First-principles data

zinc-blende CuCl (space group F-43m) by rev-vdW-DF2 → cell length a 5.379 Å [experimental value: a = 5.4 Å (sphalerite)]
L12 ZrRh3 (space group Pm-3m) by rev-vdW-DF2 → cell length a 3.933 Å [experimental value: a = 3.921 Å (Cu3Au type)]
B6 Ca1 (space group Pm-3m) by B3LYP → cell length a 4.145 Å [experimental value: a = 4.152 Å (B6 Ca1 type, 300 K, X-ray diffraction)]
Al1 La1 (space group Cmcm) by revTPSS → cell length a 9.404 Å, unit cell dimension b 7.711 Å, lattice constant c 5.697 Å
gamma-Si3N4 by HSE06 → cell length a 7.711 Å [experimental value: a = 7.8 Å (γ, powder, X-ray diffraction)]
Fe1 Rh2 Sn1 (space group I4/mmm) by vdW-DF3-opt2 → cell length a 4.111 Å, lattice constant c 7.051 Å [experimental value: a = 4.15, c = 6.91 Å]
MgAl2O4 spinel by rev-vdW-DF2 → cell length a 8.132 Å [experimental value: a = 8.08 Å (fcc, 298 K)]
tetragonal TlSe by HSE06+D3 → cell length a 7.887 Å, lattice constant c 6.928 Å [experimental value: a = 8.02, c = 7 Å]
rock-salt PbTe (space group Fm-3m) by BLYP → cell length a 6.736 Å [experimental value: a = 6.452 Å (cubic, 298 K)]
Ba2SmInSe5 (space group Cmc21) by vdW-DF-cx → cell length a 4.289 Å, unit cell dimension b 18.716 Å, lattice constant c 13.192 Å [experimental value: a = 4.287, b = 18.805, c = 13.25 Å (153 K, diffraction, on the paper's own axes)]
barite-type SrSO4 by HSE06+D3 → cell length a 8.282 Å, unit cell dimension b 5.326 Å, lattice constant c 6.830 Å [experimental value: a = 8.36, b = 5.352, c = 6.858 Å (diffraction, on the paper's own axes)]
B1 In2 O12 P3 (space group P63/m) by PBEsol → cell length a 8.223 Å, lattice constant c 7.805 Å [experimental value: a = 8.17, c = 7.737 Å (293 K, diffraction)]
bertrandite Be4Si2O7(OH)2 by r2SCANh → cell length a 8.687 Å, unit cell dimension b 15.203 Å, lattice constant c 4.555 Å [experimental value: a = 8.713, b = 15.268, c = 4.568 Å (diffraction, on the paper's own axes)]
chalcopyrite MgSiP2 (space group I-42d) by MS2 → cell length a 5.701 Å, lattice constant c 10.187 Å [experimental value: a = 5.718 Å (chalcopyrite, 298 K)]
EuO (space group Fm-3m) by revPBE+D3 → cell length a 5.021 Å [experimental value: a = 5.16 Å (B1 (NaCl))]
Bi2 Cd1 S4 (space group C2/m) by r²SCAN → cell length a 13.153 Å, unit cell dimension b 3.997 Å, lattice constant c 14.890 Å, β angle 115.96 ° [experimental value: a = 13.12, b = 3.986, c = 14.623 Å (single crystal, 296.2 K, single-crystal X-ray diffraction, on the paper's own axes)]
Ba1 Hg1 S2 (space group Pmc21) by r²SCAN → cell length a 4.249 Å, unit cell dimension b 14.483 Å, lattice constant c 7.397 Å [experimental value: a = 4.217, b = 14.409, c = 7.335 Å (296 K, diffraction, on the paper's own axes)]
B33 HfPt (space group Cmcm) by AM05 → cell length a 3.334 Å, unit cell dimension b 10.223 Å, lattice constant c 4.267 Å
c-Zr3N4 by PBE → cell length a 6.782 Å [experimental value: a = 6.74 Å (powder)]
K2Si2O5 (space group Cc) by LDA → cell length a 16.245 Å, unit cell dimension b 11.053 Å, lattice constant c 9.816 Å, β angle 116.59 °
Cl5 Ta1 (space group C2/m) by SCAN → cell length a 18.711 Å, unit cell dimension b 17.894 Å, lattice constant c 5.902 Å, β angle 90.12 °
MnP-type PtGe (space group Pnma) by r2SCAN+D4 → cell length a 5.751 Å, unit cell dimension b 3.702 Å, lattice constant c 6.108 Å [experimental value: a = 5.75, b = 3.72, c = 6.11 Å (powder, X-ray diffraction, on the paper's own axes)]
Au2 Lu1 (space group I4/mmm) by rVV10 → cell length a 3.705 Å, lattice constant c 9.071 Å [experimental value: a = 3.623, c = 8.875 Å (MoSi2 type)]
CsCl-type ZrCo by MS2 → cell length a 3.197 Å [experimental value: a = 3.197 Å (B2)]